Computed values

At the SevenNet-0 (machine-learned potential) level, SnSi2Ge3 [I-4m2] shows a cell volume per atom of 24.1 Å³/atom.
According to PET-OMAD-S+D3(BJ) (machine-learned potential), Bi2Sb4Te9 [C2/m] has a Hill-averaged shear modulus GH of 19.81 GPa and a polycrystalline Young's modulus (Hill) of 51.87 GPa.
According to MACE-MPA-0 (machine-learned potential), In6GaB2Al3Sb12 [P1] has an E_form of 0.04 eV per atom.
At the RPBE level, the (100) surface of SiO2 [Pna21] (5.1 Å film) shows an electron affinity (EA) of 2.50 eV. In experiments on SiO2 (phase not stated), the electron affinity is 0.9 eV.
At the DFT (PBE) level, AuMg3 [P-3c1] shows a DOS within ~0.4 eV of EF of 0.313 states/eV per atom.
According to DFT-LDA, MgZnO2 [P-4m2] has an a of 3.216 Å and a cell length c of 4.430 Å.
At the PET-OMat-S+D3(BJ) (machine-learned potential) level, the Sb(Te) defect in AuCsTe [Pmma] (1-in-8 doping, with -2.4% equibiaxial strain parallel to (001)) shows an energy of substitution of 1.38 eV.
According to SevenNet-0 (machine-learned potential), Ta2O5 [Cmmm] has a cell volume per atom of 14.1 Å³/atom. Measurements on Ta2O5 (Pmmm) find a volume of 12.73 Å³/atom (diffraction).